DFT results

- HfPdAgIn [F-43m]: HSE06 hybrid DFT average DOS within approximately ±0.4 eV of the Fermi level 0.307 states/eV per atom
- KAgZrF6 [P312], Br substituting for F, 2.78% Br: PBEsol0 calculated maximum bandgap in the neighbourhood of the Fermi energy 5.545 eV, calculated energy gap between occupied and unoccupied states 5.545 eV
- TiMo2, (110)-cut slab, ~11 Å thick, outermost Ti replaced by Al: HSE12s+SOC electron work function 4.50 eV
- chalcopyrite MgSiAs2 [I-42d], Te substituting for Mg, 1 in 10: r2SCAN+rVV10 calculated maximum bandgap in the neighbourhood of the Fermi energy 1.068 eV, calculated energy gap between occupied and unoccupied states 1.068 eV; vs experiment: undoped MgSiAs2 (I-42d): band gap = 1.83 eV
- Sr3SiCl2 [C2/m]: DFT-LDA calculated energy gap between occupied and unoccupied states 0.000 eV
- Fe3Co2Ni [P4mm]: MEAM (force field) lowest Γ-point phonon frequency excluding acoustic modes (imaginary reported as negative) 85.53 cm⁻¹
- rock-salt magnesia, Mg-site vanadium, 1/27 substitution: HSE06 hybrid DFT a 4.206 Å, ⟨d⟩ from the doped site to its 6 NNs 2.137 Å, change in average atomic volume 0.355 %
- La2Cu2O5 [Pbam], Ba substituting for La, 1 in 8: r2SCAN meta-GGA a 5.452 Å, unit cell dimension b 10.61 Å, c lattice constant 3.895 Å, ⟨d⟩ from the doped site to its 10 NNs 2.810 Å, change in average atomic volume 1.341 %
- Sc4Rh3Cu [P4/mmm], (110) slab, 9.0 Å thick: HSE06 hybrid DFT calculated energy gap 0.00 eV
- Al5P2As3 [Imm2]: mBEEF directionally averaged hole effective mass (harmonic mean) 0.425 m₀
- hexagonal potassium bismuthide [P6_3/mmc], (0001) slab, 10.9 Å thick: r2SCAN meta-GGA calculated smallest valence-to-conduction band gap at the same k-point 0.620 eV
- HfPd2Te6 [P-3m1], Pd-site Sn, 1/8 substitution: r2SCAN+D3(BJ) a 4.022 Å, c lattice constant 17.72 Å, ⟨d⟩ from the doped site to its 6 NNs 2.902 Å, change in average atomic volume 2.284 %
- Sc4TiAl3 [P4/mmm], neutral Ti-on-Al antisite (site 1 of 3), 32-atom cell, from the pure elements: PET-OMat-S (machine-learned potential) energy of formation 1.32 eV
- Ag2GeSbS4 [Pmn2_1], (110) slab, 10.3 Å thick: optPBE-vdW ionization potential (IP) 5.11 eV
- Mg6MnGa2 [P-62m], (10-10) slab, 13.9 Å thick: HSE06 hybrid DFT (remark: not the ground state; doubtful) electron spin polarization in an energy window around E_F -8.03 %
- Cu3Sn2Bi [P63/mmc], (10-10) surface, 3.6 Å film: HSE06 hybrid DFT calculated energy gap 0.00 eV